Simulation summary

formula	method	volume [Å³ per atom]	expt.
monazite-type SrCrO4	r²SCAN	14	volume = 14.26 Å³/atom (diffraction)